{"compound": "orthorhombic Sc2Se3", "space_group": "Fddd, no. 70", "system": "-2% isotropic strain within the (001) plane", "method": "HSE", "lattice constant a [Å]": 7.573, "lattice constant b [Å]": 10.66, "lattice constant c [Å]": 23.30, "density [g/cm³]": 4.616, "mean distance to the nearest neighbour [Å]": 2.665, "shortest distance from Se to its first shell of neighbours [Å]": 2.665, "expt.": "Sc2Se3 (Fddd): a = 7.668, b = 10.846 Å (diffraction cell quoted from ICSD 651804, on the paper's own axes); unstrained Sc2Se3 (Sc2S3 type, orthorhombic, Fddd): density 4.55 g/cm³ (298 K)"}
{"compound": "monoclinic HfSe4Ta2", "space_group": "C2/m, no. 12", "method": "GGA-PBEsol", "lattice constant a [Å]": 14.17, "lattice constant b [Å]": 3.410, "lattice constant c [Å]": 6.308, "density [g/cm³]": 10.20, "mean distance to the nearest neighbour [Å]": 2.613, "β of the conventional cell [°]": 113.8}
{"compound": "rhombohedral Co9Hf2Zr", "space_group": "R-3m, no. 166", "method": "r²SCAN", "lattice constant a [Å]": 4.721, "lattice constant c [Å]": 23.35, "density [g/cm³]": 10.82, "mean distance to the nearest neighbour [Å]": 2.444}
{"compound": "orthorhombic ordered Nb3In0.25Al0.75", "space_group": "Pmmm, no. 47", "system": "+1.5% uniaxial strain parallel to [010]", "method": "r²SCAN", "lattice constant a [Å]": 5.182, "lattice constant b [Å]": 5.314, "lattice constant c [Å]": 10.35, "density [g/cm³]": 7.638, "mean distance to the nearest neighbour [Å]": 2.613, "shortest distance from Nb to its first shell of neighbours [Å]": 2.476}
{"compound": "α-O", "space_group": "C2/m, no. 12", "method": "rVV10", "lattice constant a [Å]": 5.802, "lattice constant b [Å]": 3.350, "lattice constant c [Å]": 4.239, "density [g/cm³]": 1.536, "mean distance to the nearest neighbour [Å]": 1.228, "β of the conventional cell [°]": 122.9, "expt.": "density 1538 kg/m³ (α)"}
{"compound": "tetragonal Co2GaMn4Si", "space_group": "P-4m2, no. 115", "system": "-1.2% isotropic strain within the (001) plane", "method": "GGA-PBEsol", "remark": "doubtful", "lattice constant a [Å]": 3.903, "lattice constant c [Å]": 5.713, "density [g/cm³]": 8.308, "mean distance to the nearest neighbour [Å]": 2.402, "shortest distance from Ga to its first shell of neighbours [Å]": 2.446, "longest distance from Ga to its first shell of neighbours [Å]": 2.453}
{"compound": "tetragonal ordered AuCd0.5Zn0.5", "space_group": "P4/mmm, no. 123", "system": "initial structure: P4/mmm", "method": "r²SCAN", "remark": "doubtful", "lattice constant a [Å]": 3.146, "lattice constant c [Å]": 6.966}
{"compound": "ScPb2TaO6", "space_group": "P4/mbm", "method": "HSE", "lattice constant a [Å]": 5.697, "lattice constant c [Å]": 8.236, "density [g/cm³]": 9.149, "mean distance to the nearest neighbour [Å]": 2.099, "shortest distance from O to its first shell of neighbours [Å]": 1.973, "longest distance from O to its first shell of neighbours [Å]": 2.145}
{"compound": "RbCaSbBr6", "space_group": "P312", "method": "HSE", "lattice constant a [Å]": 7.429, "lattice constant c [Å]": 7.603, "density [g/cm³]": 3.321, "mean distance to the nearest neighbour [Å]": 2.899}
{"compound": "Sr2Co2As3", "space_group": "C2/m", "method": "GGA-PBE", "lattice constant a [Å]": 15.98, "lattice constant b [Å]": 4.029, "lattice constant c [Å]": 11.53, "β of the conventional cell [°]": 124.2}
{"compound": "CoAsO4", "space_group": "P2/m", "method": "r2SCAN+rVV10", "lattice constant a [Å]": 4.480, "lattice constant b [Å]": 2.828, "lattice constant c [Å]": 4.850, "density [g/cm³]": 5.346, "mean distance to the nearest neighbour [Å]": 1.855, "β of the conventional cell [°]": 90.21}
{"compound": "triclinic C12H4P2Se2", "space_group": "P-1, no. 2", "method": "HSE06+D3", "lattice constant a [Å]": 4.084, "lattice constant b [Å]": 8.644, "lattice constant c [Å]": 17.59, "density [g/cm³]": 1.980, "mean distance to the nearest neighbour [Å]": 1.327, "shortest distance from C to its first shell of neighbours [Å]": 1.079}
{"compound": "C3Cl3N3", "space_group": "C2/c", "system": "at 2 GPa", "method": "HSE06+D3", "lattice constant a [Å]": 12.63, "lattice constant b [Å]": 7.227, "lattice constant c [Å]": 7.176, "density [g/cm³]": 2.169, "mean distance to the nearest neighbour [Å]": 1.444, "shortest distance from N to its first shell of neighbours [Å]": 1.322}
{"compound": "CuAgAl2Te4", "space_group": "C2", "method": "r²SCAN", "lattice constant a [Å]": 8.749, "lattice constant b [Å]": 12.11, "lattice constant c [Å]": 6.188, "density [g/cm³]": 5.270, "mean distance to the nearest neighbour [Å]": 2.631}
{"compound": "cubic CdO", "space_group": "Fm-3m, no. 225", "method": "r²SCAN", "lattice constant a [Å]": 4.706, "density [g/cm³]": 8.184, "mean distance to the nearest neighbour [Å]": 2.353, "shortest distance from O to its first shell of neighbours [Å]": 2.353, "longest distance from O to its first shell of neighbours [Å]": 2.353, "expt.": "a = 4.69 Å (sodium chloride structure, 298 K), density 8.2386 g/cm³ (monteponite, X-ray)"}
{"compound": "Zr3AlN", "space_group": "Cmcm", "system": "+1.6% biaxial strain in the (010) plane", "method": "r²SCAN", "lattice constant a [Å]": 3.426, "lattice constant b [Å]": 11.40, "lattice constant c [Å]": 9.131, "density [g/cm³]": 5.858, "mean distance to the nearest neighbour [Å]": 2.411, "shortest distance from N to its first shell of neighbours [Å]": 2.273, "expt.": "Zr3AlN (Cmcm): a = 3.369, b = 11.498, c = 8.982 Å (single crystal, single-crystal X-ray diffraction, on the paper's own axes)"}
{"compound": "monoclinic AlMo4Ti", "space_group": "C2/m, no. 12", "system": "-1.5% uniaxial strain parallel to [001]", "method": "r²SCAN", "lattice constant a [Å]": 9.862, "lattice constant b [Å]": 3.183, "lattice constant c [Å]": 6.223, "density [g/cm³]": 8.177, "mean distance to the nearest neighbour [Å]": 2.651, "shortest distance from Mo to its first shell of neighbours [Å]": 2.610}
{"compound": "orthorhombic IrPt3W4", "space_group": "Fmm2, no. 42", "system": "+1.6% uniaxial strain parallel to [010]", "method": "r²SCAN", "lattice constant a [Å]": 5.481, "lattice constant b [Å]": 9.104, "lattice constant c [Å]": 9.827, "density [g/cm³]": 20.49, "mean distance to the nearest neighbour [Å]": 2.740, "shortest distance from W to its first shell of neighbours [Å]": 2.737}
{"compound": "NiRhF6", "space_group": "P312", "method": "r²SCAN", "lattice constant a [Å]": 4.784, "lattice constant c [Å]": 4.553, "density [g/cm³]": 5.070, "mean distance to the nearest neighbour [Å]": 1.938}
{"compound": "tetragonal CS2", "space_group": "P42/mnm, no. 136", "system": "pressurized to 1 GPa", "method": "HSE06+D3", "lattice constant a [Å]": 5.105, "lattice constant c [Å]": 5.933, "density [g/cm³]": 1.635, "mean distance to the nearest neighbour [Å]": 1.539, "shortest distance from C to its first shell of neighbours [Å]": 1.539, "longest distance from C to its first shell of neighbours [Å]": 1.539, "expt.": "CS2 (Cmce) at ambient pressure: density 1.554 g/cm³"}
{"compound": "HfTiO4", "space_group": "Pmmn", "method": "r²SCAN", "lattice constant a [Å]": 3.456, "lattice constant b [Å]": 3.496, "lattice constant c [Å]": 10.32, "density [g/cm³]": 7.732, "mean distance to the nearest neighbour [Å]": 1.974, "expt.": "HfTiO4 (Pbcn): density 7.21 g/cm³"}
{"compound": "Ba4AgAuO6", "space_group": "Cmcm", "method": "r²SCAN", "lattice constant a [Å]": 13.26, "lattice constant b [Å]": 5.806, "lattice constant c [Å]": 11.43, "density [g/cm³]": 7.173, "mean distance to the nearest neighbour [Å]": 2.244, "shortest distance from O to its first shell of neighbours [Å]": 2.008, "expt.": "a = 13.275, b = 5.782, c = 11.396 Å (diffraction, on the paper's own axes)"}
{"compound": "tetragonal AlIn2N4Y", "space_group": "I4/mmm, no. 139", "method": "r²SCAN", "lattice constant a [Å]": 4.694, "lattice constant c [Å]": 8.894, "density [g/cm³]": 6.805, "mean distance to the nearest neighbour [Å]": 2.149}
{"compound": "triclinic Br2PdTe6", "space_group": "P-1, no. 2", "method": "rev-vdW-DF2", "remark": "doubtful", "lattice constant a [Å]": 4.191}